First-principles data

- Ni [Fm-3m]: LDA density of states within about 0.2 eV of the Fermi level 1.609 states/eV per atom, mean Fermi velocity 2.935 10⁵ m/s, spin polarisation near the Fermi level -78.58 %, largest spin moment on one atom 0.633 μB [experimental value: ordered moment 0.6 μB (for Ni, reduced to saturation at 0 K)]
- Pd$_3$AlPb$_2$Br$_2$ [Imm2], at p = 3 GPa: LDA density of states within about 0.2 eV of the Fermi level 0.345 states/eV per atom
- Hg$_4$Zn$_4$S$_5$Se$_3$ [Cm]: WC electron effective mass 0.07 m_e
- Cd$_2$ZrHfO$_6$ [P4/mmm]: MACE-MPA-0 (machine-learned potential) (remark: without LO-TO splitting) highest zone-center phonon 767 cm-1
- Al$_3$PAs$_2$ [I-4m2], at the lattice parameters of Ga$_3$PAs$_2$: GFN1-xTB (tight binding) bulk modulus 41 GPa
- cobalt monophosphide (CoP) [P6$_3$/mmc]: LDA formation energy -0.68 eV/atom [experimental value: CoP (Pnma): formation enthalpy -0.759 eV/atom (298 K)]
- LiAg$_2$Sn [P4/mmm]: MACE-MPA-0 (machine-learned potential) energy relative to the Fm-3m order 39.22 meV/atom
- BaTiS$_2$H$_2$ [Pmm2]: GGA-PBE volume 15.4 Å³/atom
- Si$_3$C$_2$Ge [P3m1]: PET-OMAD-S (machine-learned potential) lowest optical phonon at the zone centre (negative if imaginary) 133.8 cm⁻¹
- BiSbSeTe$_2$ [R3m], under biaxial strain of +0.75% in the (0001) plane: PBE+D3(BJ) (remark: without LO-TO splitting) highest zone-center phonon 168 cm-1
- Ba$_2$HfZrO$_6$ [P4/mmm], at p = 4.5 GPa: GGA-PBEsol volume 14.1 Å³/atom
- 1T-zirconium disulfide, at the lattice parameters of ZrSe$_2$: LDA lowest optical phonon at the zone centre (negative if imaginary) 152.4 cm⁻¹
- GaAlO$_3$ [Cm], under biaxial strain of -4.5% in the (001) plane: GGA-PBE electron effective mass 0.32 m_e
- In$_2$Ga$_2$As$_3$P [P3m1], under biaxial strain of +3% in the (10-10) plane: PET-OMAD-S (machine-learned potential) energy relative to the unstrained cell 15.79 meV/atom, mean in-plane stress, positive in tension 3.285 GPa
- CoRuGeSi [Pm]: PET-OMat-S (machine-learned potential) formation energy -0.34 eV/atom
- CrNbC [P2/m]: LDA mean distance from the Cr site to its 3 nearest neighbours 1.961 Å
- GdRu2 [Fd-3m], -1.2% biaxial strain in the (001) plane: LDA density of states within about 0.2 eV of the Fermi level 1.041 states/eV per atom, spin polarisation near the Fermi level 17.33 %, largest spin moment on one atom 6.785 μB, energy relative to the unstrained cell 1.501 meV/atom, mean in-plane stress, positive in tension -1.153 GPa
- ZrRu$_6$Si$_6$ [P6/mmm]: TPSS density of states within about 0.4 eV of the Fermi level 0.839 states/eV per atom, spin polarisation near the Fermi level -2.47 %, largest spin moment on one atom 0.207 μB
- Au5Ag2 [R-3m], +1.5% biaxial strain in the (0001) plane, other dimensions held: PET-OMAD-S (machine-learned potential) energy relative to the unstrained cell 7.109 meV/atom, mean in-plane stress, positive in tension 4.376 GPa
- Zn$_2$PI [P-6m2]: r2SCAN+SOC density of states at the Fermi level 0.161 states/eV per atom, mean Fermi velocity 4.876 10⁵ m/s
- Rb2AgInCl6 double perovskite [Fm-3m]: PBE0@PBE calculated smallest direct gap 3.140 eV
- Li$_2$NbTaSe$_6$ [R-3], at the lattice parameters of Li$_2$NbBiSe$_6$: GGA-PBEsol (remark: doubtful) density of states within about 0.2 eV of the Fermi level 0.171 states/eV per atom
- MgZn$_4$S$_3$Se$_2$ [R3m], under biaxial strain of -1.6% in the (0001) plane: PET-MAD-S 1.6+D3(BJ) (machine-learned potential) volume 20.7 Å³/atom
- GeSi$_9$ [R3m]: r²SCAN calculated smallest direct gap 1.669 eV
- CdCo$_4$O$_5$ [I-4m2]: HSEsol largest spin moment on one atom 2.671 μB
- PtNi3 [P2/m]: optB88-vdW density of states within about 0.2 eV of the Fermi level 1.409 states/eV per atom, mean Fermi velocity 2.692 10⁵ m/s, spin polarisation near the Fermi level -56.19 %, largest spin moment on one atom 0.683 μB
- Rb$_2$PdC$_2$ [P-3m1]: LDA bulk modulus 41 GPa
- RuCoNiSi$_6$ [P3m1], under biaxial strain of +1.5% in the (0001) plane: MACE-MPA-0 (machine-learned potential) volume 14.0 Å³/atom
- CuGa$_2$GeN$_4$ [P-6m2]: PET-MAD-S 1.6 (machine-learned potential) lowest optical phonon at the zone centre (negative if imaginary) -63.93 cm⁻¹
- Sr$_2$SnNbO$_6$ [P4/mmm]: vdW-DF-cx density of states within about 0.2 eV of the Fermi level 0.284 states/eV per atom
- InAl$_3$O$_6$ [Cm]: PW91 calculated band gap 3.09 eV
- SnCdO$_2$ [P4mm]: HSE06@PBE calculated smallest direct gap 1.467 eV